Computed values

PBEsol run on Hf₂ZrTiN₄ [Cmmm, orthorhombic] finished: mean density of states in a window of roughly ±0.2 eV centred on E_F = 0.352 states/eV per atom
r²SCAN+D3(BJ) run on Ga3PAs2 [P3m1] finished: computed direct band gap = 1.040 eV
LDA run on In₅Ga₃Te₃Se₅ [Cm, monoclinic], -3% uniaxial deformation along [010] finished: conduction-band effective mass = 0.06 m_e
revPBE run on half-Heusler YNiBi [F-43m], -3% biaxial strain in the (001) plane (remark: without LO-TO splitting) finished: ω_max(Γ) = 191 cm-1
PET-OMat-S (machine-learned potential) run on Mn₂Fe₂PdNi₃ [P4mm, tetragonal], +1.5% uniaxial deformation along [001] finished: mean atomic volume = 12.4 A^3/atom
PET-OMat-S (machine-learned potential) run on Ir₄SiGe₃ [Pm, monoclinic] (remark: without LO-TO splitting) finished: ω_max(Γ) = 368 cm-1
PBEsol run on GeSiCSn [R3m, rhombohedral] finished: mean atomic volume = 18.4 A^3/atom
LAK run on LaRh₅ [P6/mmm, hexagonal] (remark: doubtful: it includes the strain energy of another functional's geometry) finished: E_f = -0.30 eV/atom
r2SCAN run on WSeTe, isolated sheet finished: computed direct band gap = 1.421 eV
revPBE run on TiFeCl₆, isolated sheet finished: work function = 5.72 eV
PBEsol run on TaW₄Ti₃ [Cmmm, orthorhombic] finished: mean atomic volume = 16.0 A^3/atom
PBE run on BaHfNCl [R3m, rhombohedral] finished: crystal density = 7.419 g/cm3, avg. NN distance r_NN = 2.528 Å, a = 3.584 Å, cell length c = 22.05 Å, mean distance d_avg of the 3 nearest atoms from the N site = 2.164 Å
LDA run on mercury telluride [F4̄3m, cubic] finished: longitudinal acoustic velocity (polycrystalline average) = 2.882 km s⁻¹, aggregate shear-wave velocity V_S = 1.369 km s⁻¹, Debye temperature (elastic) = 142.7 K [measured: longitudinal speed of sound = 2.76 km/s (298 K), Debye temperature = 141 K (from elastic constants, from ultrasonic elastic constants)]
PBE run on MgPb2S2Se [Immm], -1.2% biaxial strain in the (001) plane finished: longest Mg–X distance (X = first-shell neighbor) = 2.909 Å, (001) out-of-plane strain = 0.865 %
PBE run on TiWO₅ [I4mm, tetragonal], at the lattice parameters of SnWO₅ finished: computed direct band gap = 0.678 eV
PBEsol run on Sn₃Pb₂Si [Cm, monoclinic], at the lattice parameters of Sn₃Ge₂Si finished: mean density of states in a window of roughly ±0.2 eV centred on E_F = 0.531 states/eV per atom
MACE-MPA-0 (machine-learned potential) run on MnZnAl₄Te₈ [C2, monoclinic] finished: B_0 = 34 GPa
PBEsol run on VIr₃ [Pm3̄m, cubic] finished: crystal density = 19.05 g/cm3, avg. NN distance r_NN = 2.684 Å, a = 3.796 Å, mean distance d_avg of the 12 nearest atoms from the V site = 2.684 Å [measured: a = 3.812 Å (L1_2)]
LDA run on KNa₃Ga₆ [I4mm, tetragonal] finished: computed VBM–CBM gap = 0.00 eV
r2SCAN run on Li₃Mn₂Ni₂O₈ [P1̄, triclinic] finished: net magnetization = 0.60 μB/atom
LDA run on CrMn2GaN [P4/mmm], P4/mmm order with 33% unlike pairs finished: crystal density = 7.986 g/cm3, avg. NN distance r_NN = 2.000 Å, a = 3.714 Å, cell length c = 7.403 Å
SevenNet-0 (machine-learned potential) run on B2 CuPd [Pm-3m] (remark: without LO-TO splitting) finished: ω_max(Γ) = 195 cm-1
PBE run on GeSiO₄ [P2₁, monoclinic], (001) plane strained biaxially by -0.75% finished: conduction-band effective mass = 0.59 m_e
r2SCAN run on Cd3ZnS4 [Cm], -1.2% uniaxial strain along [100] finished: a = 14.88 Å, b-axis length = 4.075 Å, cell length c = 7.060 Å, crystal density = 4.629 g/cm3, avg. NN distance r_NN = 2.437 Å, shortest Cd–neighbor distance in the first coordination shell = 2.505 Å
r2SCAN run on W₇Mo [P4̄m2, tetragonal], +1% uniaxial deformation along [110] finished: mean atomic volume = 16.2 A^3/atom
MACE-MPA-0 (machine-learned potential) run on high tridymite (silica), at 4 GPa finished: mean atomic volume = 16.8 A^3/atom [measured: SiO2 (P63/mmc) at ambient pressure: volume = 15.23 Å³/atom (diffraction)]
PBEsol run on MgZnSSe [R3m, rhombohedral] finished: softest optical mode frequency at q = 0 (negative if unstable) = 66.89 cm-1
PBE run on Hf2Pt2S7Se [Cm] finished: conduction-band effective mass = 0.44 m_e
revPBE run on W₃Mn [Pm3̄n, cubic], at the lattice parameters of W₃Re finished: net magnetization = 0.34 μB/atom
HSE06 run on zirconium silicate [Cmmm, orthorhombic] finished: computed VBM–CBM gap = 3.09 eV [measured: ZrSiO4 (phase not stated): band gap = 6.5 eV (approximate)]
PBE+D3(BJ) run on AuAl₃ [Fm3̄m, cubic], at the lattice parameters of AuGa₃ (remark: doubtful) finished: mean density of states in a window of roughly ±0.2 eV centred on E_F = 0.335 states/eV per atom
optB88-vdW run on CdZnSi [P6̄m2, hexagonal] finished: mean density of states in a window of roughly ±0.2 eV centred on E_F = 0.422 states/eV per atom